Calculated properties

B1 cadmium oxide, -1.5% biaxial strain in the (111) plane by PBE+D3(BJ) (remark: doubtful) → density of states within about 0.2 eV of the Fermi level 0.043 states/eV per atom
TiRhAl2 intermetallic [P4/mmm] by DFT (r2SCAN) → elastic Debye temperature 484.1 K
fcc Ca [Fm-3m], -1.5% biaxial strain in the (001) plane by DFT (PBEsol) (remark: doubtful) → electron-phonon coupling constant λ 0.148
ZnGeN2 [R-3m], -1% biaxial strain in the (0001) plane by MACE-MPA-0 (machine-learned potential) → volume 9.9 Å³/atom [experimental value: unstrained ZnGeN2 (Pna21): volume = 11.40 Å³/atom (diffraction)]
CaMg2Sb2 (calcium magnesium antimonide) [P-3m1], +1% biaxial strain in the (0001) plane by DFT (PBEsol) → lowest optical phonon at the zone centre (negative if imaginary) 76.32 cm⁻¹, mean lattice thermal conductivity at 300 K 4.686 W/(m K), lattice thermal conductivity across the c axis at 300 K 4.748 W/(m K), lattice thermal conductivity along the c axis at 300 K 4.563 W/(m K), mean lattice thermal conductivity at 300 K with a single isotope of each element 4.738 W/(m K) [experimental value: unstrained CaMg2Sb2 (P-3m1): thermal conductivity = 4.55 W/(m K) (polycrystal, 295 K, laser flash)]
TaHfC2 (tantalum hafnium carbide) [R-3m] by LDA (VWN) → calculated band gap 0.00 eV
K2S [Fm-3m], +3% uniaxial strain along [111], other dimensions held by GW (G0W0 from LDA) → calculated smallest direct gap 4.184 eV
Na3As-type sodium phosphide, -1% biaxial strain in the (0001) plane by PBEsol+D3(BJ) → calculated band gap 0.66 eV
Hf2ZrTaN4 (hafnium zirconium tantalum nitride) [I-4m2] by DFT (PBEsol) → resistivity at 300 K 23.0 μΩ cm
MgZnSe2 [P63mc] by DFT (PBEsol) → lowest optical phonon at the zone centre (negative if imaginary) 33.95 cm⁻¹, mean electronic relative permittivity 5.990, mean lattice thermal conductivity at 300 K 10.05 W/(m K), lattice thermal conductivity across the c axis at 300 K 10.83 W/(m K), lattice thermal conductivity along the c axis at 300 K 8.483 W/(m K), mean lattice thermal conductivity at 300 K with a single isotope of each element 10.54 W/(m K)
TiSiC2 [P-4m2] by MACE-MPA-0 (machine-learned potential) (remark: without LO-TO splitting) → highest zone-center phonon 635 cm-1
half-Heusler SnCuMg by DFT (PBEsol) (remark: without LO-TO splitting) → highest zone-center phonon 230 cm-1